Computed values

In experiments on unstrained Bi2GeTe4 (R-3m), the band gap is 0.2 eV. We ran rVV10 on Bi2GeTe4 in R-3m (-3% biaxial strain parallel to (0001)) and found that its calculated direct band gap is 0.691 eV.